First-principles data

- ordered AlSe0.5S0.5 (space group P-6m2): SevenNet-l3i5+D3(BJ) (machine-learned potential) (remark: without LO-TO splitting) highest-frequency Γ mode without LO–TO splitting 554 cm-1
- Al4P2AsSb (space group Cm): r²SCAN (remark: without LO-TO splitting) highest-frequency Γ mode without LO–TO splitting 420 cm-1
- CGeSi4 (space group Imm2): GGA-PBEsol (remark: without LO-TO splitting) highest-frequency Γ mode without LO–TO splitting 577 cm-1
- GaAlInN3 (gallium aluminum indium nitride) (space group P3m1): GGA-PBEsol (remark: without LO-TO splitting) highest-frequency Γ mode without LO–TO splitting 644 cm-1
- SnPbO2 (tin lead oxide) (space group P4mm), (001) biaxial strain, ε = -3%: r2SCAN+rVV10 (remark: without LO-TO splitting) highest-frequency Γ mode without LO–TO splitting 510 cm-1
- ordered Cd0.5Zn0.5O (space group P-4m2), uniaxial [100] strain of -0.75%: GGA-PBEsol (remark: without LO-TO splitting) highest-frequency Γ mode without LO–TO splitting 499 cm-1
- ordered Sn0.25Ge0.75 (space group P3m1): PET-MAD-S 1.6 (machine-learned potential) (remark: without LO-TO splitting) highest-frequency Γ mode without LO–TO splitting 273 cm-1
- Ba2SrTi3O9 (barium strontium titanium oxide) (space group Pmm2), uniaxial [010] strain of +2%: MACE-MPA-0 (machine-learned potential) (remark: without LO-TO splitting) highest-frequency Γ mode without LO–TO splitting 703 cm-1
- galena (PbS): GGA-PBE (remark: without LO-TO splitting) highest-frequency Γ mode without LO–TO splitting 36 cm-1 [observed: highest zone-centre phonon = 65 cm⁻¹ (at 300 K)]
- ordered Ta0.5Nb0.5C (space group R-3m), at 3 GPa: GGA-PBEsol (remark: without LO-TO splitting) highest-frequency Γ mode without LO–TO splitting 683 cm-1
- LaCu2InO4 (lanthanum copper indium oxide) (space group C2/m), (001) biaxial strain, ε = +2%: SevenNet-0 (machine-learned potential) (remark: without LO-TO splitting) highest-frequency Γ mode without LO–TO splitting 629 cm-1
- ordered Mo0.5W0.5O3 (space group P4/mmm), (001) biaxial strain, ε = +0.5%: r²SCAN (remark: without LO-TO splitting) highest-frequency Γ mode without LO–TO splitting 986 cm-1
- Mg2STe (space group R3m): RPBE (remark: without LO-TO splitting) highest-frequency Γ mode without LO–TO splitting 325 cm-1
- MoV2 intermetallic (space group Fd-3m): PET-OMAD-S (machine-learned potential) (remark: without LO-TO splitting) highest-frequency Γ mode without LO–TO splitting 444 cm-1
- In2GaAlO6 (indium gallium aluminum oxide) (space group P-6m2): GGA-PBE (remark: without LO-TO splitting) highest-frequency Γ mode without LO–TO splitting 694 cm-1
- Cs2Au2Br5F (space group Fmm2): PET-MAD-S 1.6 (machine-learned potential) (remark: without LO-TO splitting) highest-frequency Γ mode without LO–TO splitting 424 cm-1